NbBO4 (I41/amd)
functional: r²SCAN
Debye-averaged speed of sound: 6.04 km s⁻¹
maximum speed of sound in any direction: 11.04 km s⁻¹
min. single-crystal sound speed (all directions): 4.11 km s⁻¹
acoustic impedance Z (polycrystal): 50.6 MRayl
κ_min (Cahill, 300 K): 1.71 W/(m·K)

Y3InTe2 (Immm)
functional: r²SCAN
remark: metallic, and in good metals electrons carry most of the heat
Debye-averaged speed of sound: 2.51 km s⁻¹
maximum speed of sound in any direction: 5.01 km s⁻¹
min. single-crystal sound speed (all directions): 1.63 km s⁻¹
acoustic impedance Z (polycrystal): 24.5 MRayl
κ_min (Cahill, 300 K): 0.49 W/(m·K)

La4O4S3 (Amm2)
functional: r²SCAN
Debye-averaged speed of sound: 2.93 km s⁻¹
maximum speed of sound in any direction: 5.78 km s⁻¹
min. single-crystal sound speed (all directions): 1.80 km s⁻¹
acoustic impedance Z (polycrystal): 27.0 MRayl
κ_min (Cahill, 300 K): 0.72 W/(m·K)

Cu2CdSn3S8 (R-3m)
functional: r²SCAN
Debye-averaged speed of sound: 2.47 km s⁻¹
maximum speed of sound in any direction: 5.62 km s⁻¹
min. single-crystal sound speed (all directions): 1.66 km s⁻¹
acoustic impedance Z (polycrystal): 20.2 MRayl
κ_min (Cahill, 300 K): 0.61 W/(m·K)

LiNdCl4 (I41/a)
functional: r²SCAN+rVV10
Debye-averaged speed of sound: 2.06 km s⁻¹
maximum speed of sound in any direction: 4.89 km s⁻¹
min. single-crystal sound speed (all directions): 0.93 km s⁻¹
acoustic impedance Z (polycrystal): 14.2 MRayl
κ_min (Cahill, 300 K): 0.51 W/(m·K)

CaNb2O4 (Pbcm)
functional: r²SCAN
Debye-averaged speed of sound: 4.34 km s⁻¹
maximum speed of sound in any direction: 8.37 km s⁻¹
min. single-crystal sound speed (all directions): 2.51 km s⁻¹
acoustic impedance Z (polycrystal): 39.4 MRayl
κ_min (Cahill, 300 K): 1.25 W/(m·K)

zinc-blende boron monophosphide
functional: r²SCAN
Debye-averaged speed of sound: 8.35 km s⁻¹
maximum speed of sound in any direction: 12.06 km s⁻¹
min. single-crystal sound speed (all directions): 6.96 km s⁻¹
acoustic impedance Z (polycrystal): 34.5 MRayl
κ_min (Cahill, 300 K): 1.65 W/(m·K)

TiSn2O6 (P42/mnm)
functional: r²SCAN+U+rVV10
Debye-averaged speed of sound: 4.50 km s⁻¹
maximum speed of sound in any direction: 8.58 km s⁻¹
min. single-crystal sound speed (all directions): 2.60 km s⁻¹
acoustic impedance Z (polycrystal): 47.1 MRayl
κ_min (Cahill, 300 K): 1.34 W/(m·K)

La2(CN2)3 (C2/m)
functional: r²SCAN
Debye-averaged speed of sound: 2.92 km s⁻¹
maximum speed of sound in any direction: 8.41 km s⁻¹
min. single-crystal sound speed (all directions): 2.05 km s⁻¹
acoustic impedance Z (polycrystal): 22.7 MRayl
κ_min (Cahill, 300 K): 0.90 W/(m·K)

Si2Se (Cmcm)
functional: r²SCAN
Debye-averaged speed of sound: 2.47 km s⁻¹
maximum speed of sound in any direction: 6.93 km s⁻¹
min. single-crystal sound speed (all directions): 1.46 km s⁻¹
acoustic impedance Z (polycrystal): 13.4 MRayl
κ_min (Cahill, 300 K): 0.60 W/(m·K)

MgZnO2 (P3m1)
functional: r²SCAN
Debye-averaged speed of sound: 3.70 km s⁻¹
maximum speed of sound in any direction: 6.97 km s⁻¹
min. single-crystal sound speed (all directions): 3.26 km s⁻¹
acoustic impedance Z (polycrystal): 29.1 MRayl
κ_min (Cahill, 300 K): 1.17 W/(m·K)

chalcopyrite MgSnP2
functional: r²SCAN
Debye-averaged speed of sound: 3.25 km s⁻¹
maximum speed of sound in any direction: 5.85 km s⁻¹
min. single-crystal sound speed (all directions): 2.29 km s⁻¹
acoustic impedance Z (polycrystal): 18.6 MRayl
κ_min (Cahill, 300 K): 0.68 W/(m·K)

Gd4Au2O9 (Pbcn)
functional: r²SCAN+U
Debye-averaged speed of sound: 2.80 km s⁻¹
maximum speed of sound in any direction: 5.11 km s⁻¹
min. single-crystal sound speed (all directions): 2.32 km s⁻¹
acoustic impedance Z (polycrystal): 44.6 MRayl
κ_min (Cahill, 300 K): 0.86 W/(m·K)

scandium tellurate (P42/mnm)
functional: r²SCAN
Debye-averaged speed of sound: 4.84 km s⁻¹
maximum speed of sound in any direction: 9.00 km s⁻¹
min. single-crystal sound speed (all directions): 3.03 km s⁻¹
acoustic impedance Z (polycrystal): 39.5 MRayl
κ_min (Cahill, 300 K): 1.37 W/(m·K)

CdAlSbTe (Pmn21)
functional: r²SCAN+rVV10
Debye-averaged speed of sound: 2.25 km s⁻¹
maximum speed of sound in any direction: 4.13 km s⁻¹
min. single-crystal sound speed (all directions): 1.53 km s⁻¹
acoustic impedance Z (polycrystal): 19.8 MRayl
κ_min (Cahill, 300 K): 0.43 W/(m·K)

BaY2PdO5 (P4/mbm)
functional: r²SCAN
Debye-averaged speed of sound: 3.58 km s⁻¹
maximum speed of sound in any direction: 6.68 km s⁻¹
min. single-crystal sound speed (all directions): 2.68 km s⁻¹
acoustic impedance Z (polycrystal): 39.9 MRayl
κ_min (Cahill, 300 K): 1.03 W/(m·K)

InGa2N3 (Cmc21)
functional: r²SCAN
Debye-averaged speed of sound: 4.15 km s⁻¹
maximum speed of sound in any direction: 7.06 km s⁻¹
min. single-crystal sound speed (all directions): 3.48 km s⁻¹
acoustic impedance Z (polycrystal): 43.9 MRayl
κ_min (Cahill, 300 K): 1.20 W/(m·K)

MgHfO3 (R3c)
functional: r²SCAN
Debye-averaged speed of sound: 4.06 km s⁻¹
maximum speed of sound in any direction: 6.59 km s⁻¹
min. single-crystal sound speed (all directions): 3.56 km s⁻¹
acoustic impedance Z (polycrystal): 47.1 MRayl
κ_min (Cahill, 300 K): 1.25 W/(m·K)

Ni34Zr3O40 (I4/mmm)
functional: r²SCAN+U
Debye-averaged speed of sound: 4.26 km s⁻¹
maximum speed of sound in any direction: 7.15 km s⁻¹
min. single-crystal sound speed (all directions): 3.66 km s⁻¹
acoustic impedance Z (polycrystal): 44.6 MRayl
κ_min (Cahill, 300 K): 1.40 W/(m·K)

β-dialuminium titanium pentaoxide
functional: r²SCAN
Debye-averaged speed of sound: 5.89 km s⁻¹
maximum speed of sound in any direction: 10.37 km s⁻¹
min. single-crystal sound speed (all directions): 4.56 km s⁻¹
acoustic impedance Z (polycrystal): 35.7 MRayl
κ_min (Cahill, 300 K): 1.59 W/(m·K)

silver chromium diselenide (R3m)
functional: r²SCAN
Debye-averaged speed of sound: 2.27 km s⁻¹
maximum speed of sound in any direction: 4.82 km s⁻¹
min. single-crystal sound speed (all directions): 1.63 km s⁻¹
acoustic impedance Z (polycrystal): 25.6 MRayl
κ_min (Cahill, 300 K): 0.56 W/(m·K)
lab value: mean speed of sound = 2.003 km/s (295 K, Debye average of pulse-echo speeds of sound)

LiGaMo2O8 (P-1)
functional: r²SCAN
Debye-averaged speed of sound: 2.97 km s⁻¹
maximum speed of sound in any direction: 6.25 km s⁻¹
min. single-crystal sound speed (all directions): 1.86 km s⁻¹
acoustic impedance Z (polycrystal): 20.8 MRayl
κ_min (Cahill, 300 K): 0.94 W/(m·K)

AgZn2InTe4 (I-42m)
functional: r²SCAN+rVV10
Debye-averaged speed of sound: 1.97 km s⁻¹
maximum speed of sound in any direction: 3.74 km s⁻¹
min. single-crystal sound speed (all directions): 1.40 km s⁻¹
acoustic impedance Z (polycrystal): 20.7 MRayl
κ_min (Cahill, 300 K): 0.39 W/(m·K)

Ga2SnO4 (Ama2)
functional: r²SCAN
Debye-averaged speed of sound: 2.38 km s⁻¹
maximum speed of sound in any direction: 5.34 km s⁻¹
min. single-crystal sound speed (all directions): 1.08 km s⁻¹
acoustic impedance Z (polycrystal): 21.8 MRayl
κ_min (Cahill, 300 K): 0.73 W/(m·K)